DFT results

Crystal; Symmetry; Method; Remark; Result; observed
BiSBr; P3m1; HSE06+D3(BJ); doubtful: it includes the strain energy of another functional's geometry; E_f -0.69 eV/atom; BiSBr (Pnma): formation enthalpy -168 kJ/mol (give or take 0.02, at 298 K, from decomposition pressures)
Ti-Co-Pt-Al compound TiCoPtAl; I4̄m2; EAM (force field); doubtful: it relaxed to a cell whose proportions differ from the given one's by over 8%; "G_H 52.93 GPa; VRH Young's modulus 144.3 GPa; elastic tensor component C11 215.7 GPa; elastic tensor component C12 154.6 GPa; elastic tensor component C13 156.7 GPa; elastic tensor component C33 218.5 GPa"; -